According to PBE, C40 TaSi<sub>2</sub> in P6<sub>2</sub>22, No. 180 has a formation energy from the elements of -0.5 eV per atom. Experiment gives it a formation enthalpy of -27.9 kcal/mol (298 K).
At the r2SCAN+U level, orthorhombic Li<sub>4</sub>AgCrCl<sub>8</sub> in Cmmm, No. 65 shows a formation energy from the elements of -1.7 eV per atom.
At the HSE06 level, monoclinic BiBO<sub>2</sub>F<sub>2</sub> in P2<sub>1</sub>, No. 4 shows a formation energy from the elements of -2.3 eV per atom.
At the r2SCAN level, monoclinic BaCuB<sub>2</sub>O<sub>5</sub> in C2, No. 5 shows a formation energy from the elements of -2.4 eV per atom.
At the r2SCAN+rVV10 level, K2Cu2HfS4 in C222 shows a formation energy from the elements of -1.2 eV per atom.
At the r2SCAN+rVV10 level, rhombohedral Cu<sub>2</sub>Se in R-3m, No. 166 shows a formation energy from the elements of -0.1 eV per atom. When Cu2Se (α) is measured, the formation enthalpy is -59.3 kJ/mol (298.15 K, direct synthesis calorimetry).
At the r2SCAN+rVV10 level, cubic CsCuCl<sub>2</sub> in Pa-3, No. 205 shows a formation energy from the elements of -1.4 eV per atom.
According to r2SCAN+rVV10, rhombohedral Cs<sub>3</sub>Fe<sub>2</sub>Cl<sub>9</sub> in R3m, No. 160 has a formation energy from the elements of -1.8 eV per atom.
At the r2SCAN+U level, triclinic Na<sub>2</sub>Ni<sub>3</sub>O<sub>6</sub>(O<sub>2</sub>) in P-1, No. 2 shows a formation energy from the elements of -1.0 eV per atom.
According to r2SCAN, orthorhombic Cs<sub>2</sub>TiO<sub>3</sub> in Cmcm, No. 63 has a formation energy from the elements of -2.6 eV per atom.
At the r2SCAN+U level, triclinic Li<sub>5</sub>Mn<sub>3</sub>F<sub>12</sub> in P-1, No. 2 shows a formation energy from the elements of -3.0 eV per atom.
At the r2SCAN level, Cs4ThO4 in I4/mmm shows a formation energy from the elements of -2.1 eV per atom.
At the r2SCAN+rVV10 level, orthorhombic CsPb<sub>2</sub>Br<sub>5</sub> in Cmmm, No. 65 shows a formation energy from the elements of -1.3 eV per atom.
At the r2SCAN level, cubic SrPtB in P2<sub>1</sub>3, No. 198 shows a formation energy from the elements of -0.6 eV per atom.
At the r2SCAN+D4 level, monoclinic LuCuSe<sub>2</sub> in P2<sub>1</sub>/c, No. 14 shows a formation energy from the elements of -1.3 eV per atom.
According to r2SCAN, LiMnFeO3 in C2221 has a formation energy from the elements of -1.9 eV per atom.
According to r2SCAN, rhombohedral LiTi<sub>2</sub>Se<sub>3</sub> in R-3m, No. 166 has a formation energy from the elements of -1.3 eV per atom.
According to HSE06, Cs2NaTaS4 in Fddd has a formation energy from the elements of -1.4 eV per atom.
At the r2SCAN+U level, rhombohedral Rb<sub>2</sub>NiPdF<sub>6</sub> in R3m, No. 160 shows a formation energy from the elements of -2.4 eV per atom.
At the r2SCAN+U level, cubic Rb<sub>2</sub>UTcO<sub>6</sub> in Fm-3m, No. 225 shows a formation energy from the elements of -2.5 eV per atom.
At the r2SCAN level, cubic MnNi<sub>3</sub>P<sub>2</sub> in Pn-3m, No. 224 shows a formation energy from the elements of -0.5 eV per atom.
At the r2SCAN+rVV10 level, trigonal WHg<sub>2</sub>P<sub>2</sub>S<sub>2</sub> in P3m1, No. 156 shows a formation energy from the elements of -0.4 eV per atom.
According to r2SCAN, monoclinic CuBe<sub>2</sub>AlSe<sub>4</sub> in Pc, No. 7 has a formation energy from the elements of -0.8 eV per atom.
According to r2SCAN, trigonal U<sub>2</sub>AsN<sub>2</sub> in P-3m1, No. 164 has a formation energy from the elements of -1.6 eV per atom.
At the r2SCAN+rVV10 level, trigonal CsTl<sub>2</sub>BrF<sub>2</sub> in P-3m1, No. 164 shows a formation energy from the elements of -1.9 eV per atom.
According to r2SCAN, cubic EuPt<sub>3</sub>B in Fd-3m, No. 227 has a formation energy from the elements of -0.5 eV per atom.
According to r2SCAN, cubic LaMg<sub>3</sub> in Fm-3m, No. 225 has a formation energy from the elements of -0.2 eV per atom. In experiments on it, the formation enthalpy is -51.7 kJ/mol (DO3).
According to r2SCAN, Sr4Ni3C5 in C2/m has a formation energy from the elements of -0.2 eV per atom.
According to r2SCAN+rVV10, monoclinic Tl<sub>3</sub>PS<sub>4</sub> in P2<sub>1</sub>, No. 4 (spin-restricted) has a formation energy from the elements of -0.5 eV per atom.
According to r2SCAN+rVV10, triclinic CsC<sub>8</sub>P in P-1, No. 2 has a formation energy from the elements of 0.0 eV per atom.
According to r2SCAN, orthorhombic SrPbO<sub>3</sub> has a formation energy from the elements of -1.9 eV per atom. As measured, it has a formation enthalpy of -949.4 kJ/mol (powder, 298.15 K, isoperibol solution calorimetry in 6M HCl).
At the r2SCAN+U level, rhombohedral Fe<sub>4</sub>Al<sub>3</sub>CrO<sub>12</sub> in R3, No. 146 shows a formation energy from the elements of -2.4 eV per atom.